First-principles data

Crystal	Space group	Case	Functional	Remark	Result	lab value
Ag1 Mg1 Rb1 Te2	I-4m2	-	DFT (r2SCAN)	-	density 4.867 g/cm³; mean distance to the nearest neighbour 3.062 Å; lattice constant a 4.547 Å; lattice constant c 15.60 Å; mean distance from the Rb site to its 8 nearest neighbours 3.879 Å	-
chalcopyrite CuAlS2	-	-1.5% biaxial strain in the (110) plane	DFT-PBEsol	-	volume 17.7 Å³/atom	unstrained CuAlS2 (I-42d): volume = 18.38 Å³/atom (diffraction)
Mg2 Rb2 Sn1 Te4	C2/m	-	DFT (r2SCAN)	without LO-TO splitting	top optical phonon 293 cm-1	-
As2 C1 N1 V4	P-3m1	on the lattice of V4Au2CN	r2SCAN+SOC	-	calculated band gap 0.00 eV	-
Ag2 Ba2 S5 Sc2 Se1	Cm	-	TM	-	hole mass (harmonic mean over directions) 0.534 m_e	-
Bi1 K1 Li2	R-3m	-	DFT-PBEsol	doubtful: the gap is so narrow that the bands may be inverted	mean electron mass 0.07 m_e	-
In1 Ru2 W1	P4/mmm	-	hybrid DFT (HSE06)	-	bulk modulus 184 GPa	-
C4 Hf2 Mo1 Si1	P3m1	+2.25% uniaxial strain along [1-100]	PET-OMAD-S (machine-learned potential)	-	volume 13.6 Å³/atom	-
Cd2 Cs1 K1 Po2 S1	Cm	-	DFT (r2SCAN)	-	mean electron mass 0.17 m_e	-
ordered Cd0.8Hg0.2Te	R3m	+1.5% shear strain between [11-20] and [0001]	DFT-PBEsol	without LO-TO splitting	top optical phonon 157 cm-1	-
ordered Ag2Te0.5Se2.5	I4/m	-	DFT (r2SCAN)	-	elastic constant C33 140.8 GPa; elastic constant C44 17.47 GPa; Poisson's ratio (Hill average) 0.349; longitudinal speed of sound in a polycrystal 3.714 km/s; transverse speed of sound in a polycrystal 1.788 km/s; elastic Debye temperature 214.1 K	-
Ca2 In4 O3 S5	Cm	-	SOGGA	-	hole mass (harmonic mean over directions) 0.699 m_e	-
Cd1 Hg1 S4 Zn2	R3m	-3% uniaxial strain along [11-20]	DFT (r2SCAN)	without LO-TO splitting	top optical phonon 337 cm-1	-
Br6 K2 Ru1	Fm-3m	-	DFT-PBEsol	-	net moment 0.22 μB/atom	-
Pd1 Pt2 S4 Se1 Te1	P1	-	rVV10	-	energy of formation -0.36 eV/atom	-
CaZrPt2	P4/mmm	-	DFT (r2SCAN)	doubtful	density of states within about 0.2 eV of the Fermi level 0.539 states/eV per atom; mean Fermi velocity 5.439 10⁵ m/s	-
Al4 Fe1 Mn3	P4/mmm	+3% biaxial strain in the (110) plane	DFT (LDA)	-	net moment 0.75 μB/atom	-
Br1 Ca1 Cl5 Mg1 Tl2	P1	at 1 GPa	DFT (r2SCAN)	doubtful	volume 26.7 Å³/atom	-
SiP	P-3m1	-1% biaxial strain in the (0001) plane	TASK	-	calculated band gap 1.05 eV	unstrained SiP (Cmc21): band gap = 1.71 eV
1:2 ordered perovskite Ba3MgTa2O9	-	-	DFT-PBEsol	without LO-TO splitting	top optical phonon 810 cm-1	-
Au1 S2 Sc1	R3m	-	EV93	-	hole mass (harmonic mean over directions) 0.486 m_e	-
Ge1 Mo1 O2	C2/m	-	DFT (LDA)	doubtful: it includes the strain energy of another functional's geometry	energy of formation -1.43 eV/atom	-
Ag2 Ga1 Si1 Y1	Cmcm	-	DFT (LDA)	-	calculated band gap 0.00 eV	-
ScRbO2	P63/mmc	-	optB88-vdW	-	volume 16.7 Å³/atom	volume = 14.63 Å³/atom (diffraction)